First-principles data

Task: estimate the SevenNet-0 (machine-learned potential) result for rhombohedral CdCl6Os (R-3, No. 148).
Answer: bulk modulus B0 23 GPa

Task: estimate the GGA-PBEsol result for tetragonal Co2HfIn2Ir2Zr (P-4m2, No. 115).
Answer: net magnetization 0.25 μ_B/atom

Task: estimate the PBEsol+D3 result for tetragonal lanthanum antimonide (P4/mmm, No. 123).
Answer: average volume per atom 28.1 Å3/atom
Measurements on LaSb (Fm-3m) find a volume of 34.35 Å³/atom (diffraction).

Task: estimate the GW (G₀W₀@PBE) result for SnGe3O8 (C2/m).
Answer: computed bandgap 3.18 eV

Q: What does MACE-MPA-0 (machine-learned potential) give for CrCu3Te4 (P-43m)?
A: The longitudinal sound speed in the polycrystalline material is 2.722 km/s, the shear sound speed (polycrystalline) is 1.555 km/s and the Debye characteristic temperature from elastic data is 171.7 K.

Q: What does MACE-MPA-0 (machine-learned potential) give for CoTi2Te4 (C2/m)?
A: The E_form is -0.56 eV per atom.

Task: estimate the MS0 result for cubic AlRhRuTi (F-43m, No. 216) (+1.2% isotropic strain within the (110) plane).
Answer: computed minimum vertical band gap 0.200 eV

Task: estimate the HSE12 result for orthorhombic GePt2Sn (Amm2, No. 38).
Answer: density of states within about 0.4 eV of the Fermi energy 0.311 states/eV per atom

Task: estimate the GGA-PBEsol result for tetragonal EuGeLi2S4 (I-42m, No. 121) (-0.75% isotropic strain within the (100) plane).
Answer: computed bandgap 0.00 eV
Measurements on unstrained EuGeLi2S4 (I-42m) find an optical gap of 2.54 eV (reported as an indirect gap, at an unstated temperature).

Q: What does r²SCAN give for triclinic LaO12Sc2Y5 (P1, No. 1) (6 GPa)?
A: The median optical transition energy is 9.397 eV.

Task: estimate the optPBE-vdW result for hexagonal CuGeLa (P-6m2, No. 187) (using the UCuGe cell parameters).
Answer: density of states within about 0.2 eV of the Fermi energy 0.542 states/eV per atom and average Fermi velocity 3.148 10⁵ m/s

Task: estimate the GGA-PBEsol result for monoclinic Mo3SSe7Ta (Pm, No. 6).
Answer: density of states within about 0.4 eV of the Fermi energy 0.315 states/eV per atom

Q: What does r²SCAN give for orthorhombic Pt4RhV3 (Amm2, No. 38) (4 GPa)?
A: The longest Pt–X distance (X = first-shell neighbor) is 2.794 Å and the (V − V0)/V0 is -1.443 %.

Q: What does PBEsol+DMFT give for tetragonal CrFe2Ru (P4/mmm, No. 123) (uniaxial strain ∥ [110]: +2.4%, transverse dimensions constant)?
A: The largest lasting magnetic moment of any d shell in the paramagnetic regime is 0.764 μB, the maximum equal-time d-shell moment is 2.097 μB and the mass enhancement m*/m is 1.845.

Task: estimate the PET-OMat-S (machine-learned potential) result for tetragonal BaGeLi2S4 (P-421m, No. 113).
Answer: average volume per atom 24.8 Å3/atom

Q: What does GGA-PBEsol give for trigonal BeCd3Se6Sn2 (P3m1, No. 156) (remark: doubtful: the gap is so narrow that the bands may be crossed or inverted)?
A: The computed minimum vertical band gap is 0.427 eV.

Q: What does TASK give for tetragonal Co6GeV (P4/mmm, No. 123) (-0.5% isotropic strain within the (001) plane) (remark: doubtful)?
A: The net magnetization is 0.83 μ_B/atom.

Task: estimate the r²SCAN result for monoclinic C8H32B6CrO2 (P21/c, No. 14) (6 GPa) (remark: not the ground state; doubtful: the run may have ended in a false, metastable or unconverged electronic or spin state).
Answer: harmonic mean of the directional hole effective masses 7.274 m_e and largest atomic spin magnetic moment 1.971 μB

Task: estimate the LDA result for monoclinic C3Ge2Sn3 (Pm, No. 6) (uniaxial strain ∥ [100]: +1.5%, transverse dimensions constant).
Answer: computed bandgap 0.00 eV

Q: What does LDA give for orthorhombic tin dioxide (Pbca, No. 61) (remark: doubtful: it includes the strain energy of another functional's geometry)?
A: The E_form is -1.94 eV per atom.
As measured, SnO2 (tetragonal, P42/mnm) has a formation enthalpy of -580.7 kJ/mol (298 K).

Task: estimate the HSE result for K3SbO4 (P-43n) (-4.5% biaxial strain in the (001) plane).
Answer: computed bandgap 4.51 eV

Task: estimate the HSE result for triclinic AlAs2In5P4 (P1, No. 1) (-0.5% isotropic strain within the (010) plane).
Answer: computed bandgap 1.55 eV

Task: estimate the GGA-PBEsol result for orthorhombic BaO7Si2Zn2 (Cmcm, No. 63) (under +1.5% shear between [100] and [001]).
Answer: harmonic mean of the directional hole effective masses 2.519 m_e, median optical transition energy 10.79 eV, E(ε) − E(0) 0.494 meV atom⁻¹ and shear stress 0.754 GPa

Task: estimate the SevenNet-l3i5+D3(BJ) (machine-learned potential) result for monoclinic Cl4Hf2STe3 (Cm, No. 8).
Answer: E_form -1.26 eV per atom

Task: estimate the GLLB-SC result for orthorhombic Ga5P3Se3 (Pmm2, No. 25).
Answer: harmonic mean of the directional hole effective masses 0.631 m_e

Task: estimate the mBEEF result for cubic palladium diselenide (Pa-3, No. 205) (under +3.6% shear between [110] and [001]).
Answer: computed bandgap 0.00 eV
Experimentally, unstrained PdSe2 (distorted pyrite-type orthorhombic, Pbca) has a band gap of 0.4 eV.

Q: What does PET-MAD-S 1.6 (machine-learned potential) give for trigonal AsGa6P2Sb3 (P3m1, No. 156) (-1% isotropic strain within the (0001) plane)?
A: The average volume per atom is 24.5 Å3/atom.

Q: What does r²SCAN give for hexagonal CuLaO2 (P63/mmc, No. 194)?
A: The median optical transition energy is 6.781 eV.

Task: estimate the r2SCAN+rVV10 result for monoclinic Cl2HgO2Pb2 (C2/m, No. 12) (+2.4% biaxial strain in (010), no Poisson relaxation).
Answer: average nearest-neighbor distance ⟨dNN⟩ 2.430 Å

Q: What does PET-OMat-S (machine-learned potential) give for orthorhombic CoMoTaTi (Imm2, No. 44)?
A: The average volume per atom is 15.3 Å3/atom.

Task: estimate the GGA-PBEsol result for orthorhombic cadmium diphosphide.
Answer: computed bandgap 1.35 eV
When CdP2 (phase not stated) is measured, the band gap is 2.02 eV.

Q: What does GGA-PBEsol give for rhombohedral MgN2V (R-3m, No. 166) (opposite spins on successive (11-20) layers)?
A: The net magnetization is 0.00 μ_B/atom.